DFT results

Formula, Space group, System, experiment, Method, Result
CaMn3V4O12, Im-3, -, "a = 7.408 Å (powder, X-ray diffraction)", DFT (PBE), a 7.433 Å; mass density 4.858 g/cm^3; ⟨d_NN⟩ 2.004 Å
orthorhombic NaZnF3 (sodium zinc fluoride), Pnma, ε_biax = +3% in the (001) plane, -, DFT (PBE), CBM effective mass 0.50 m_e
Ta3VO10, Pm, "+1.6% biaxial strain in the (001) plane, other dimensions held", -, r2SCAN meta-GGA, reciprocal of the direction-averaged inverse hole effective mass 2.486 m_e; E_strain 7.495 meV per atom; half-trace of the in-plane stress tensor (compression negative) 5.680 GPa
cubic HfSiO4 (hafnium orthosilicate), F-43m, ε_biax = +1% in the (111) plane, unstrained HfSiO4 (phase not stated): electronic permittivity 3.8, DFT (PBE), lowest optical-branch frequency at the BZ center (negative for an imaginary mode) 70.42 cm-1; ε_∞ (isotropic average) 2.236